Simulation summary

crystal, space group, case, functional, result, experimental value
TaW2MoSi8, P2/m, -, PET-MAD-S 1.6 (machine-learned potential), atomic volume 13.5 Å3/atom, -
WMo, Cmme, -, MACE-MPA-0 (machine-learned potential), atomic volume 15.9 Å3/atom, -
In2NP, P-6m2, -, MACE-MPA-0+D3(BJ) (machine-learned potential), E_form 0.54 eV/atom, -
ScCu2InO4, C2/m, "+3% biaxial strain in the (010) plane, other dimensions held", r2SCAN meta-GGA, electron effective mass m* 0.50 m_e, -
WSeTe, -, "2D form, +2.4% biaxial strain in its plane", HSE06@PBE, conduction band minimum below the vacuum level 3.63 eV, -
InGa, R-3m, -, DFT (PBEsol), atomic volume 22.0 Å3/atom, -
WPt6Al6, Cm, "-3% biaxial strain in the (001) plane, other dimensions held", DFT (PBEsol), "near-Fermi-level density of states (DOS, window half-width ≈ 0.4 eV) 0.388 states/eV per atom; strain energy E_s 35.14 meV per atom; mean in-plane stress σ_∥ (positive = tensile) -12.43 GPa", -
PbSi6C7, R3m, -0.5% biaxial strain in the (0001) plane, DFT (PBEsol), lattice parameter a 3.147 Å; c-axis length 54.93 Å; theoretical density 4.862 g/cc; ⟨d_NN⟩ 1.898 Å; minimum first-shell coordination distance d_min of Si 1.831 Å; longest Si–X distance (X = first-shell neighbor) 1.920 Å, -
KAu3S2, C2/m, -, HSE06@PBE, calculated band gap E_g 2.04 eV, -
MnCuV2O7, C2, -, DFT (PBE), total magnetic moment per atom 0.36 Bohr magnetons per atom, -
rock-salt LiBr, Fm-3m, +5.4% shear strain between [001] and [110], r2SCAN meta-GGA, static ε_r 14.4, unstrained LiBr (Fm-3m): static permittivity = 13.23 (293 K)
LuCuBiI, P3m1, -, DFT (PBEsol), theoretical density 8.183 g/cc; ⟨d_NN⟩ 2.682 Å; lattice parameter a 4.391 Å; c-axis length 6.982 Å; mean distance between the Bi site and its first-shell neighbors 2.557 Å, -